Calculated properties

1. Cd3 P8 Zn1 (P1, triclinic): r2SCAN average distance between Zn and its 4 nearest neighbours 2.426 Å
2. Al5 As3 N1 Sb1 (Cm, monoclinic): PBEsol E_form -0.39 eV atom⁻¹
3. C1 Co3 Sc1 (Pm-3m, cubic): GAM volume 10.9 Å³ per atom
4. Sn2 Ta1 Ti3 (P-3m1, trigonal): r2SCAN cell length a 4.689 Å, lattice constant c 5.710 Å, mass density 8.584 g/cm³, mean nearest-neighbour (NN) spacing 2.782 Å
5. Al3 Fe2 Mn1 (P4/mmm, tetragonal): HLE17 density of electronic states g(E) within roughly 0.2 eV on either side of the Fermi level 0.826 states/eV per atom, spin polarization ratio near the Fermi energy -60.91 %, largest atomic spin magnetic moment 3.347 Bohr magnetons
6. rhombohedral perovskite lanthanum aluminum oxide: LDA E_form -3.79 eV atom⁻¹ [experiment: formation enthalpy -1801.6 kJ/mol, or -3.7345 eV/atom (perovskite, 298 K)]
7. Co5 Mn1 P1 (P4/mmm, tetragonal): PBEsol (remark: without LO-TO splitting) highest Γ-point phonon frequency 430 cm^-1
8. Cd2B (P-3m1): PBEsol incompressibility 93 GPa
9. Br8 Cs3 Rb1 (Cm, monoclinic): HSE06 calculated band-gap energy 3.08 eV
10. Si1 Sn1 (Cm, monoclinic), under 6 GPa: PET-OMat-S (machine-learned potential) volume 25.1 Å³ per atom
11. SnGe (C2/m), at 6 GPa: r2SCAN frequency of the lowest Γ-point optical mode (negative values denote imaginary frequencies) 36.94 cm^-1
12. I3 In2 Na1 (Immm, orthorhombic), biaxially strained by -4.5% in the (010) plane, cell otherwise fixed: HSE06 calculated band-gap energy 1.80 eV
13. C2 N4 Ta3 Ti3 (P3m1, trigonal): HSE06 volume 10.1 Å³ per atom
14. Pb2 Se1 Te1 (Pmm2, orthorhombic): HISS calculated band-gap energy 0.92 eV [experiment: PbSe0.5Te0.5 (alloy, Fm-3m): band gap 0.3 eV (300 K, optical gap)]
15. Y2Cu3Si (R-3m): PET-OMat-S (machine-learned potential) frequency of the lowest Γ-point optical mode (negative values denote imaginary frequencies) 99.09 cm^-1
16. Mg1 O1 Sc3 (Pm-3m, cubic): LDA E_form -1.45 eV atom⁻¹